formula & space group & system & functional & remark & volume [Å³ per atom] & measured \\
\hline
Al4 Rh1 & R$\bar{3}$m & - & BLYP & - & 16.8 & - \\
O6 Sb2 Sn1 & R3 & R3 order with 45% unlike pairs & SevenNet-0 (machine-learned potential) & - & 15.6 & - \\
Cr1 Hf1 N3 Zr1 & P3m1 & - & PET-OMat-S (machine-learned potential) & - & 10.8 & - \\
As1 Cs2 I1 Mg1 & Ima2 & - & LDA & - & 39.8 & - \\
Cu3 S2 Se1 & P3m1 & - & r2SCAN & - & 18.1 & - \\
Fe2Co4AgSi & R-3m & - & PET-OMat-S (machine-learned potential) & - & 11.8 & - \\
O2 Ti1 & Fd$\bar{3}$m & -1.5% biaxial strain in the (110) plane & PBEsol & - & 24.0 & unstrained O2 Ti1 (P42/mnm): volume 10.41 Å³/atom (diffraction) \\
NbO2 & I41/amd & - & PET-OMat-S (machine-learned potential) & - & 12.4 & NbO2 (I41/a): volume 11.71 Å³/atom (diffraction) \\
CaCu5-type LaCu$_{5}$ & - & - & PBEsol & - & 15.1 & - \\
HfGeO4 & P-4m2 & - & PBE & - & 10.9 & HfGeO4 (I41/a): volume 10.34 Å³/atom (diffraction) \\
ZnNi2O4 & Fd-3m & - & PBEsol & - & 9.7 & - \\
Cs3RbClI3 & R-3m & +2% biaxial strain in the (10-10) plane & MACE-MPA-0 (machine-learned potential) & - & 47.5 & - \\
Co2 Fe5 Mn1 Ni2 & P4/mmm & -3% uniaxial strain along [100] & PBEsol & - & 10.9 & - \\
Co1 Fe1 Si4 & Cmce & - & PBE & - & 12.7 & - \\
InGaP2 & Cm & at 0.5 GPa & PET-OMAD-S (machine-learned potential) & - & 22.5 & - \\
CsCl-type CaPd & - & - & PBEsol & - & 21.0 & - \\
C1 Hf2 N1 & C2 & +1.5% biaxial strain in the (001) plane & PBE & - & 12.4 & - \\
GdZnPO & R-3m & -0.5% uniaxial strain along [1-100] & MACE-MPA-0 (machine-learned potential) & - & 17.1 & - \\
Al2 S1 Se1 & P$\bar{6}$m2 & -1.6% biaxial strain in the (0001) plane & PET-OMat-S+D3(BJ) (machine-learned potential) & - & 22.3 & - \\
C1 Se6 Sn2 & C222 & - & PET-OMAD-S (machine-learned potential) & - & 32.9 & - \\
3R-MoSe$_{2}$ & - & - & rev-vdW-DF2 & - & 20.6 & - \\
Cr2 Mo1 O9 & Cmmm & - & PBE & - & 13.7 & - \\
CoNiCuAl & P4mm & - & MACE-MPA-0 (machine-learned potential) & - & 11.8 & - \\
monoclinic InSe & - & at 0.5 GPa & PBE+D3(BJ) & doubtful: this method may have relaxed the cell to another structure than the given one & 24.5 & - \\
wurtzite InN & - & +3% biaxial strain in the (10-10) plane & PBE+D3 & - & 16.3 & unstrained InN (P63mc): volume 15.39 Å³/atom (diffraction) \\
fluorite-type Al$_{2}$Cu & - & - & LDA & - & 15.2 & Al2Cu (I4/mcm): volume 14.96 Å³/atom (diffraction) \\
Cs2SrV4O12 & P4/mmm & +1.5% uniaxial strain along [001] & PBEsol & - & 18.5 & unstrained Cs2SrV4O12 (P4/mmm): volume 18.40 Å³/atom (diffraction) \\
LaAlO3 & I4/mcm & +1% uniaxial strain along [001] & PBE & - & 11.1 & unstrained LaAlO3 (Pm-3m): volume 11.11 Å³/atom (diffraction) \\
Ba3 Hf1 Nb2 O9 & P4/mmm & - & MACE-MPA-0 (machine-learned potential) & - & 14.5 & - \\
Cu1 Ga1 O6 Si2 & C2/c & - & MACE-MPA-0 (machine-learned potential) & - & 14.6 & - \\
B1 N2 Sc1 & P4/mmm & - & PBE & - & 9.4 & - \\
Ga3 P2 Sb1 & Imm2 & - & MACE-MPA-0 (machine-learned potential) & - & 23.5 & - \\